First-principles data

Crystal	Symmetry	System	Method	Remark	Result	measured
tetragonal Au8Ge(110) slab	I4/mmm	t_film = 18.5 Å	r2SCAN	-	near-Fermi-level density of states (DOS, window half-width ≈ 0.2 eV) 0.341 states/eV per atom	-
Ti4AgZn	P4/mmm	(110) surface, 6.2 Å film	r2SCAN+SOC	-	E_vac − E_F 4.22 eV	-
ZrTi2Sn2S10	C2/m	-	HSE06+D3(BJ)	doubtful: it includes the strain energy of another functional's geometry	E_form -1.19 eV per atom	-
Pt5Pd4	Immm	(010) surface, 16.5 Å film	vdW-DF-cx	-	E_vac − E_F 5.06 eV	-
hexagonal Ta3Ru3GeSi2	P-62m	-	PBEsol	-	bulk modulus K 255 GPa	-
monoclinic ordered Cd0.4Hg0.6Se0.4Te0.6	Cm	neutral tellurium-site vacancy (next to 4 Cd), supercell of 30 atoms	rMS-RPBEl	-	computed energy gap between occupied and unoccupied states 0.041 eV	-
orthorhombic Ba5P4	Cmce	-	HSE06	-	length of lattice vector a 16.61 Å; b lattice parameter 8.375 Å; length of lattice vector c 8.460 Å; ρ_calc 4.575 g/cm3; average distance from each atom to its closest neighbor 3.012 Å; minimum atomic pair distance r_min 2.289 Å	a = 16.521, b = 8.342, c = 8.422 Å (on the paper's own axes)
cubic perovskite strontium nickelate	-	magnesium incorporated on the nickel sublattice, substituted fraction x = 1/8	r2SCAN+rVV10	doubtful	near-Fermi-level density of states (DOS, window half-width ≈ 0.4 eV) 0.787 states/eV per atom; spin polarisation near the Fermi level 8.28 %; total magnetic moment per cell 2.131 μB; maximum local spin moment 0.737 μB	-
Sr3In8Sn3	C2/m	neutral Sn vacancy (10-fold site), 28-atom cell, from the pure elements	PBEsol	-	E_f 0.22 eV	-
tetragonal Ti2Mn2VFeAl2	P-4m2	-	MS2	-	magnetization M 0.86 μ_B/atom	-
LiCaCl3	R3c	Y substituting for Ca, 1 in 6	r2SCAN	-	total magnetic moment per cell 1 μB; maximum local spin moment 0.503 μB	-
CoGaGe	F-43m	-	r2SCAN	-	E_form -0.07 eV per atom	-
rhombohedral Sb2ScAlO6	R3m	-	HSE06	-	elastic stiffness c44 26.30 GPa; alloy formation enthalpy from the R3m parent compounds SbAlO3 and SbScO3 16.62 meV per atom; Poisson's ratio (Voigt–Reuss–Hill average) 0.310; v_L (polycrystal) 5.436 km/s; v_t (polycrystal) 2.855 km/s; Debye temperature Θ_D from the average sound velocity 403.9 K	-
tetragonal Sc4AsP2Se	P4/mmm	-	HSEsol	-	volume 18.9 A^3/atom	-
BeZnS2	Cm	-	PBEsol	-	length of lattice vector a 6.247 Å; b lattice parameter 3.608 Å; length of lattice vector c 6.276 Å; ρ_calc 3.446 g/cm3; average distance from each atom to its closest neighbor 2.152 Å; mean nearest-neighbour (NN) distance of sulfur for a coordination number of 4 2.216 Å	-
orthorhombic potassium cyanide(001) slab	Pmmn	t_film = 10.5 Å	HSE06	-	surface energy γ 0.29 J/m^2	-
tetragonal AmOCl (americium(III) oxychloride)	P4/nmm	neutral interstitial copper atom, supercell of 24 atoms	PBEsol	-	total magnetic moment per cell 49 μB; maximum local spin moment 5.401 μB	-
Cu2HgSnS4	Pmn21	(010) surface, 13.4 Å film	r2SCAN	-	average distance from each atom to its closest neighbor 2.325 Å; geometric slab thickness excluding atomic radii 11.64 Å; minimum atomic pair distance r_min 2.240 Å	-
orthorhombic TiV6Mo5	Cmmm	-	HSE06	doubtful: it includes the strain energy of another functional's geometry	E_form -0.09 eV per atom	-
hexagonal NbS2 (niobium(IV) sulfide)	P-6m2	arsenic incorporated on the sulfur sublattice (site 3 of 4), substituted fraction x = 1/24	MACE-MPA-0 (machine-learned potential)	doubtful: it includes the strain energy of another functional's geometry	energy of substitution 1.98 eV	-
rhombohedral KTlCl2	R-3m	neutral thallium-site vacancy, 28 atoms per supercell, pure elements as reference	LDA	doubtful: it includes the strain energy of another functional's geometry	E_f 2.49 eV	-
tetragonal Mo5CuAl2	P-4m2	neutral copper antisite on the aluminum site, 32 atoms per supercell, pure elements as reference	PBEsol	-	E_f 1.16 eV	-
Sr2Pd4Ge3Si	P-4m2	neutral Sr vacancy, 30-atom cell, from the pure elements	SOGGA	doubtful: it includes the strain energy of another functional's geometry	E_f 4.03 eV	-
Ni4S	-	(001) surface slab, approximately 10 Å thick	PBEsol	-	E_vac − E_F 4.58 eV	-